Measurements on C (graphene, P63/mmc) find a work function of 4.6 eV (monolayer). r²SCAN gives a sheet of graphite (C) (P63/mmc) (3 layers) (remark: doubtful) a work function of 4.32 eV.
GGA-PBEsol predicts that the (100) surface of LaRuSi3 (I4mm) (8.5 Å film) has a work function of 4.05 eV.
GGA-PBEsol gives the (11-20) facet of PdIr (R-3m) (thickness t = 9.5 Å) a work function of 5.02 eV.
As measured, VC (Fm-3m) has a work function of 3.8 eV. GGA-PBEsol gives the (11-20) facet of WC-type VC (thickness t = 8.4 Å) a work function of 3.90 eV.
revPBE gives the (100) facet of ZrCo2Si2 (I4/mmm) (thickness t = 3.7 Å) a work function of 4.30 eV.
GGA-PBEsol predicts that the (110) facet of GaAgAuCo (P4mm) (thickness t = 6.1 Å) has a work function of 4.73 eV.
GGA-PBE gives a (10-10) film of InP (approx. thickness 10 Å, N instead of the outermost P) a work function of 4.59 eV.
GGA-PBE gives the (110) facet of Ru2NbTi (P4/mmm) (thickness t = 6.5 Å) a work function of 4.16 eV.